First-principles data

Crystal	Space group	Case	Method	Remark	Result	observed
NbHf3Se2Te6	P3m1	-	vdW-DF2	-	DOS within ~0.4 eV of E$_{F}$ 0.458 states/eV per atom	-
ZrWN$_{2}$	#174	-1% biaxial strain in the (10-10) plane	PBE	-	atomic volume 11.7 Å^3/atom	-
GdFe$_{2}$Ni$_{6}$Si$_{3}$	#15	-	PBE+U	-	net spin moment 0.20 Bohr magnetons per atom	-
2H-ScCuO$_{2}$	#194	at 3 GPa	PBE	-	atomic volume 12.8 Å^3/atom	ScCuO2 (P63/mmc) at ambient pressure: volume 12.79 Å³/atom (250 K, diffraction)
Sr2ZrRuO6	I4/m	+1% uniaxial strain along [001]	PBE	-	DOS within ~0.2 eV of E$_{F}$ 0.276 states/eV per atom; spin polarization around the Fermi energy -98.99 %; maximum spin magnetic moment on a single atom 1.409 μB; strain-induced change in total energy 1.101 meV per atom; σ (uniaxial, tension positive) 2.630 GPa	-
Ti$_{2}$CN	#123	+3% biaxial strain in the (001) plane	PBE	-	calculated energy band gap 0.00 eV	-
fluorite ThO$_{2}$	-	-2% biaxial strain in the (001) plane	PBEsol+D3(BJ)-ATM	without LO-TO splitting	highest Γ-point phonon frequency 491 cm⁻¹	unstrained ThO2 (Fm-3m): highest zone-centre phonon 465.7 cm⁻¹ (Raman)
BaSrHfTiO$_{6}$	#25	-	vdW-DF2	-	conduction-band effective mass 0.76 m_e	-
InMnO$_{3}$	#194	-	PBE	-	net spin moment 0.79 Bohr magnetons per atom	-
Li$_{2}$Be$_{2}$CSe	#99	-	PET-OMAD-S (machine-learned potential)	doubtful: it includes the strain energy of another functional's geometry	E$_{f}$ -0.32 eV atom⁻¹	-
Li6MnCl8	Fm-3m	-	r2SCAN	-	net spin moment 0.33 Bohr magnetons per atom	-
WMoS2Se2	P-6m2	-	GW (G₀W₀@PBE)	doubtful	calculated energy band gap 1.54 eV	WMoS2Se2 (alloy, P63/mmc): optical gap 1.74 eV (nanostructure, UV-Vis absorbance)